Q: What does r2SCAN+U give for CaTbMo₂O₈ (space group I4̄)?
A: The net moment of the non-4f electrons is 0.00 μB per formula unit.

Experiment gives TiO2 (anatase, I41/amd) a smallest direct gap of 3.98 eV (experiment quoted from earlier work). Experiment gives TiO2 (phase not stated) a band gap of 3.0 eV (bulk).
Task: estimate the HSE result for TiO₂ (space group I4/mmm).
Answer: calculated minimum direct energy gap 3.85 eV and calculated band gap with SOC 3.11 eV

Task: estimate the r2SCAN+rVV10 result for Cs3Al2As3 (space group P21/m).
Answer: energy above the convex hull 0.0 meV atom⁻¹, cohesive energy (E_coh) 3.13 eV per atom and D_calc 4.49 g/cm3

Task: estimate the r²SCAN result for Ba₂CuOsO₆ (space group I4/mmm).
Answer: magnetic moment 0.26 μB/atom

Q: What does r2SCAN+rVV10 give for Ba₂SiAsP (space group Pmmn)?
A: The CIELAB lightness is 62, the a* is 7, the b* is -4 and the C* is 8.

Task: estimate the r²SCAN result for TiNb2Pd (space group F-43m).
Answer: intensity reflection coefficient at 450 nm 67 %, intensity reflection coefficient at 550 nm 76 %, intensity reflection coefficient at 633 nm 73 % and intensity reflection coefficient at 650 nm 71 %

Q: What does r²SCAN give for Ca₂NiSn₃ (space group Fmmm)?
A: The hyperbolic bandwidth is 0.00 eV and the average interband ε₂ between 800 and 2500 nm is 18.

Task: estimate the r²SCAN result for KPd2S3 (space group R-3m).
Answer: cell volume per atom 22.9 Å³ per atom

Q: What does HSE give for NiGeF₄ (space group Pmn2₁)?
A: The maximum absolute local magnetic moment on Ni (atomic-sphere integration) is 1.72 μB.

Task: estimate the r2SCAN shifted to the HSE06 gap result for NiSeS (space group P213).
Answer: static index of refraction (electronic only) 3.33, ion-clamped dielectric constant 11.1, refractive index at 589 nm 4.45, optical absorption edge at 1 μm⁻¹ (direct transitions only) 2.04 eV, calculated absorption onset relative to the band gap 0.10 eV and optical absorption edge at 10 μm⁻¹ (direct transitions only) 2.10 eV

Task: estimate the r²SCAN result for La₂Au₃InGa₄ (space group P4̄m2).
Answer: CIELAB lightness 78, a* 2, b* 2 and C* 3

Task: estimate the r²SCAN result for YZrIr (space group Pnma).
Answer: avg. Bader vol. (Y) 16.3 Å^3, avg. Bader vol. (Zr) 16.1 Å^3 and avg. Bader vol. (Ir) 34.7 Å^3

Q: What does GW (G₀W₀@r2SCAN) give for Cd4TeSeS2 (space group I-42m)?
A: The calculated VBM–CBM gap is 1.82 eV.

Q: What does r²SCAN give for Zr₃Ru₂Cu (space group P4/mmm)?
A: The cell volume per atom is 17.3 Å³ per atom.

Q: What does r²SCAN give for HfSbS (space group C2/m)?
A: The Im ε_inter at ħω = 3 eV is 8.9 and the Im ε_inter at ħω = 5 eV is 7.9.

Task: estimate the r²SCAN result for Nb₆RuAu (space group Pm3̄).
Answer: smallest niobium–niobium separation d_min 2.54 Å, Nb–Ru nearest-neighbor distance 2.88 Å and Nb–Au nearest-neighbor distance 2.91 Å

Q: What does r²SCAN give for CoRuIr (space group Cmcm)?
A: The Co–Ir nearest-neighbor distance is 2.58 Å and the Co–Ru nearest-neighbor distance is 2.62 Å.

Q: What does r2SCAN+U give for RbLi₂CeBr₆ (space group R3̄)?
A: The average QTAIM charge of Rb is 0.88 e, the average QTAIM charge of Li is 0.92 e, the average QTAIM charge of Ce is 2.00 e and the average QTAIM charge of Br is -0.79 e.

Task: estimate the r²SCAN result for TmRh₃B (space group Pm3̄m).
Answer: EFG tensor eigenvalue Vzz for Tm 0.00 ×10²¹ V/m², EFG tensor eigenvalue Vzz for Rh -3.74 ×10²¹ V/m², asymmetry parameter η of the Rh EFG tensor 0.00 and EFG tensor eigenvalue Vzz for B 0.00 ×10²¹ V/m²

Task: estimate the r²SCAN result for CsZrBS₄ (space group P2₁/m).
Answer: m*_DOS (electrons) 1.9 m0, Nc at room temperature 6.7e+19 cm⁻³, CB1–CB2 separation 0.32 eV, mh* 0.99 m0, hole DOS effective mass 3.8 m0 and VB effective density of states at room temperature 1.9e+20 cm⁻³

Task: estimate the r2SCAN+rVV10 result for Fr₂GaCl₅ (space group I4mm).
Answer: energy separation between the two highest valence bands 0.29 eV

Task: estimate the r²SCAN result for SrGaIrO₅ (space group C2/c) (remark: With all its spins parallel, the crystal lies 26 meV per spin above this order in r2SCAN, which is far less than in the model. So its spins don't follow the model, and none of these values can be relied on).
Answer: avg. spin mag. moment per Ir (own + induced) 1.55 μB

Q: What does r²SCAN give for HfTi₇N₈ (space group Fm3̄m)?
A: The abs. cross section per particle volume (small sphere in water, 400–700 nm) is 48 μm²/μm³ and the abs. cross section per particle volume (small sphere in water, 700–1350 nm) is 1.3 μm²/μm³.

Task: estimate the r²SCAN result for C12A7 electride (Ca₆Al₇O₁₆).
Answer: EFG tensor eigenvalue Vzz for Ca -4.73 ×10²¹ V/m², asymmetry parameter η of the Ca EFG tensor 0.95, abs(CQ) for Ca 4.67 MHz and highest Ca NQR frequency 0.902 MHz